Crystal  Space group  Case  Functional  Calculated band gap [eV]  experimental value
perovskite TiEuO₃  Pm3̄m  -  r2SCAN+D4  0.00  -
PtSe2  P-3m1  on the r2SCAN+rVV10 structure  HLE17  0.00  PtSe2 (1T, P-3m1): band gap = 0.62 eV (film, bilayer, scanning tunneling spectroscopy)
orthorhombic RbSb  P2₁2₁2₁  -  DFT-PBEsol  0.57  band gap = 0.88 eV
tetragonal FeSb₂O₄  P4₂/mbc  -  r2SCAN+U, corrected for spin-orbit coupling  1.58  -
monoclinic CdNa₂Ge₂S₆  Cc  at the r²SCAN equilibrium geometry  HISS  3.96  -
tetragonal Pb₃O₄  P4₂/mbc  -  r2SCAN+rVV10  1.51  band gap = 2.14 eV (red lead)
2H-WSe₂  -  using the r2SCAN-rVV10 relaxed structure  G₀W₀@PBE  1.39  band gap = 1.2 eV (layer-type)
orthorhombic HfSrO₃  Pnma  at the r²SCAN equilibrium geometry  evGW0  6.81  HfSrO3 (Pnma): band gap = 6.1 eV (film, spectroscopic ellipsometry)